{"compound": "ordered Mg0.25Zn0.75O", "space_group": "I4/mmm", "method": "PBEsol+D3(BJ)", "computed direct band gap [eV]": 2.593, "observed": "Mg0.25Zn0.75O (alloy, P63mc): band gap = 3.83 eV (film, optical absorption)"}
{"compound": "Sc3BC3", "space_group": "P4/mmm", "method": "hybrid DFT (HSE06)", "E_f [eV per atom]": -0.7}
{"compound": "Au2Mo3Ta", "space_group": "Amm2", "method": "MS-PBEl", "electronic DOS in a window of about ±0.2 eV centered on the Fermi energy [states/eV per atom]": 0.661}
{"compound": "Nb2Mn3Sn", "space_group": "R-3m", "method": "HISS", "remark": "doubtful", "volume [Å³ per atom]": 18}
{"compound": "Al3InN3P", "space_group": "P3m1", "method": "DFT (LDA)", "volume [Å³ per atom]": 14}
{"compound": "Cu2GeS2Se", "space_group": "Imm2", "system": "+1% biaxial strain in the (001) plane", "method": "DFT (PBEsol)", "electronic DOS in a window of about ±0.2 eV centered on the Fermi energy [states/eV per atom]": 0.071, "total energy per atom referenced to zero strain [meV atom⁻¹]": 1.109, "⟨σ∥⟩ (tension positive) [GPa]": 0.927}
{"compound": "CsRbTe", "space_group": "P4/nmm", "method": "DFT (PBEsol)", "volume [Å³ per atom]": 53}
{"compound": "ordered LiCl0.75Br0.25", "space_group": "Pm-3m", "system": "+1.2% biaxial strain in the (001) plane", "method": "DFT (PBEsol)", "computed band gap Eg [eV]": 5.8}